Computed values

We ran rVV10 on C7H10N2O2 in P-1 (at 2 GPa) and found that its lowest zone-center optical phonon frequency (negative if imaginary) is 77.75 1/cm. When MnCaBaO₄ in I4mm (constrained to the BaSrMnO₄ lattice) is calculated with HSE06, the largest local spin magnetic moment μ_spin is 2.721 μB. We ran MS-B86bl on Ir₂CaBa₃O₈ in P-3m1 (remark: doubtful: it includes the strain energy of another functional's geometry) and found that its heat of formation is -1.57 eV per atom. We ran HSEsol on Co2PdSe4 in P-1 (P-1 order) and found that its calculated energy band gap is 0.00 eV. When Cu₃FeC₆N₆ in P-31m (constrained to the FeAg₃C₆N₆ lattice) is calculated with r²SCAN, the density of states within about 0.4 eV of the Fermi energy is 0.374 states/eV per atom, the near-EF spin polarization is -69.85 % and the largest local spin magnetic moment μ_spin is 0.659 μB. We ran r²SCAN on ReNb₈ in I4/mmm (under 12 GPa pressure) and found that its lattice parameter along the a axis is 9.672 angstrom, its c-axis length is 3.191 angstrom, its crystal density is 10.34 g/cc, its ⟨dNN⟩ is 2.757 angstrom, its distance from niobium to the closest atom in its first coordination shell is 2.740 angstrom and its maximum first-shell Nb–neighbour separation r_max is 3.261 angstrom. When PbFe₇ in I4/mmm is calculated with PET-OMat-S (machine-learned potential) (remark: without LO-TO splitting), the highest optical phonon frequency at Γ is 271 1/cm. We ran PBEsol on CaSrB₄C₄ in P4/nbm and found that its average electron effective mass is 0.61 mₑ. We ran rVV10 on C17H10FN3O2 in P-1 (at 1.5 GPa) and found that its atomic volume is 8.9 Å^3/atom. As measured, C17H10FN3O2 (P-1) at ambient pressure has a volume of 10.26 Å³/atom (293 K, diffraction). When PtCoBa₂N in P4/mmm (under 6 GPa pressure) is calculated with HSE06, the magnetic moment per atom is 0.00 μ_B/atom. We ran r²SCAN on Ir₈Mo in I4/mmm and found that its density of states within about 0.2 eV of the Fermi energy is 0.732 states/eV per atom. When Fe₂CeBaO₆ in P4/mmm is calculated with optB86b-vdW+SOC, the density of states within about 0.2 eV of the Fermi energy is 0.914 states/eV per atom and the largest magnitude of the atomic orbital moment μL is 0.525 μB. We ran HSE06+D3(BJ) on C₂₀H₂₀F₆O₄PS₁₂ in P-1 (under 6 GPa pressure) and found that its calculated energy band gap is 0.00 eV. We ran MACE-MPA-0 (machine-learned potential) on Cu₄SmLaMg₂ in P-6m2 (+1% [0001] uniaxial strain) and found that its strain energy is 0.239 meV per atom and its uniaxial stress σ (positive in tension) is 0.361 GPa. We ran HSE06 on Si2C3 in C2/m and found that its calculated direct band gap is 2.584 eV. When ReKF₆ in Fm-3m (+3% [110] uniaxial strain) is calculated with PET-OMat-S (machine-learned potential), the strain energy is 0.390 meV per atom and the uniaxial stress σ (positive in tension) is 0.174 GPa.